According to r²SCAN, a neutral interstitial H atom (H_i) in Rb2PbCl6 (space group Fm-3m, #225) (36-atom cell) has a net spin moment of the cell of 1 μB and a largest spin moment on one atom of 0.316 μB.
According to SevenNet-0+D3(BJ) (machine-learned potential), a nanosheet of LaBiO2I2 (space group P4mm, #99) (1 layer) has a formation energy of -2.06 eV per atom.
At the PET-MAD-S 1.6 (machine-learned potential) level, Li4La4Si5Ge (space group Cm, #8) shows a transverse speed of sound in a polycrystal of 3.018 km/s and an elastic Debye temperature of 359.3 K.
According to GGA-PBE, La2Cu2Cd (100) (space group Cmmm, #65) (4.3 Å film) has a work function of 3.06 eV.
At the PBE0@PBE level, chalcopyrite-type ZnGeP2 (110) (3.8 Å film) shows an ionization energy of 6.52 eV.
At the GGA-PBEsol level, a nanosheet of SnS2 shows an electron affinity of 5.30 eV.
At the RPBE level, MgZnSi2O6 (space group R3, #146) (remark: doubtful: it includes the strain energy of another functional's geometry) shows an energy of mixing from ZnSiO3 and MgSiO3 in the R-3 structure of -4.669 meV/atom.
At the GGA-PBE level, Ge substituting for Si in ZrSi2 (space group Fddd) (1 in 24) shows a lattice constant a of 5.118 Å, a lattice constant b of 8.709 Å, a lattice constant c of 9.000 Å, a mean distance from the doped site to its 14 nearest neighbours of 3.004 Å and a change in volume per atom of 0.412 %.
According to LDA, CdZn5S6 (space group P3m1, #156) has a bulk modulus of 82 GPa.
According to r²SCAN, K2HCl (11-20) (space group R-3m, #166) (6.4 Å film) has an ionization energy of 4.02 eV.
According to r²SCAN, the (11-20) surface of Si2GeSn (space group P3m1) (4.1 Å film, hydrogen-capped) has a computed band gap of 2.77 eV.
At the LDA level, β-Ge3N4 (space group P63/m, #176) shows a lattice constant a of 8.001 Å and a lattice constant c of 3.064 Å. Experimentally, Ge3N4 (P63/m) has a = 8.038, c = 3.074 Å (powder).
At the LDA level, Sc2AlN3 (001) (space group Immm, #71) (18.3 Å film) (remark: doubtful: it includes the strain energy of another functional's geometry) shows a surface energy of 3.03 J/m².
According to r2SCAN+D3(BJ), a nanosheet of NbSeSBr2 (space group C2/m, #12) (2 layers) has a mean distance to the nearest neighbour of 2.459 Å, a height between the outermost atoms of 10.54 Å and a mean spacing of the layers of 6.489 Å.
According to GGA-PBEsol, an Al atom occupying a Zn lattice site (Al_Zn) (site 5 of 5) in HgZn5S3Se3 (space group P3m1, #156) (6.67% Al) has a lattice constant a of 3.952 Å, a lattice constant c of 19.54 Å, a mean distance from the doped site to its 4 nearest neighbours of 2.421 Å and a change in volume per atom of 1.272 %.
At the GGA-PBEsol level, a neutral Ge-on-Si antisite defect (Ge_Si) in Si4GeC3 (space group P-43m, #215) (32-atom cell) shows a mean outward shift of the defect site's first shell of neighbours of 0.077 Å and a largest shift of a host atom of 0.084 Å.
According to BLYP, Ni substituting for Co in TiTaRuCo (space group P4mm) (25% Ni) has a density of states within about 0.4 eV of the Fermi level of 0.882 states/eV per atom, a spin polarisation near the Fermi level of 5.34 %, a net spin moment of the cell of 3.393 μB and a largest spin moment on one atom of 0.983 μB.
At the PET-MAD-S 1.6 (machine-learned potential) level, wurtzite AlP (space group P63mc, #186) shows a volume of 20.6 Å³ per atom.
At the GGA-PBEsol level, Mn (space group Fm-3m, #225) (remark: doubtful) shows a bulk modulus of 312 GPa. In experiments on Mn (I-43m), the bulk modulus is 118 GPa (293 K).
At the PET-OMAD-S+D3(BJ) (machine-learned potential) level, a nanosheet of Bi3SbTe6 (space group Cm, #8) (2 layers) shows a cleavage energy of 0.74 J/m².
According to PBE+D3(BJ), a nanosheet of BiSbSeTe2 (space group R3m, #160) (1 layer) (remark: doubtful) has an electron affinity of 4.31 eV.
At the GGA-PBEsol level, a Fe atom occupying a Ni lattice site (Fe_Ni) in half-Heusler NiZnSb (1 in 8) shows a substitution energy of 1.03 eV.
At the PBE+D3(BJ) level, neutral interstitial W (W_i) in WNbS2Se2 (space group P-6m2, #187) (24-atom cell, from the pure elements) shows a formation energy of 1.44 eV.
According to r²SCAN, SiO2 (space group P6422, #181) has an electron effective mass of 0.52 electron masses. Experimentally, SiO2 (amorphous) has an electron mass of 0.5 m_e (film, tunnelling effective mass, thermally grown thin oxide, Fowler-Nordheim tunnelling).
According to PET-OMAD-S (machine-learned potential), Ta2ZrN3 (10-10) (space group P-62m, #189) (9.2 Å film) has a surface energy of 2.95 J/m².
According to PBE+D3, ilmenite-type ZnSnO3 (10-11) (8.9 Å film) has an electron affinity of 5.48 eV.
At the HSE06@PBE level, a nanosheet of Sb4S3Te3 (space group Cm, #8) (1 layer) (remark: doubtful) shows an electron affinity of 4.69 eV.
According to PBEsol+U, the (001) surface of rutile MnF2 (space group P42/mnm) (8.3 Å film) (remark: not the ground state) has a magnetic moment of 1.67 μB per atom.
At the GGA-PBEsol level, the (11-20) surface of Al3NPAs (space group P3m1) (7.3 Å film) shows an electron affinity of 4.06 eV.
According to PBE+D3(BJ), the (0001) surface of ilmenite-type MgSnO3 (space group R-3) (14.1 Å film) has an electron affinity of 3.16 eV.
At the GGA-PBE level, MgZnSe2 (space group P3m1) shows a computed widest gap near the Fermi level of 1.555 eV and a computed gap between filled and empty levels of 1.555 eV.
At the GGA-PBEsol level, VGeO4 (100) (space group Cmmm, #65) (9.5 Å film) shows a work function of 6.39 eV.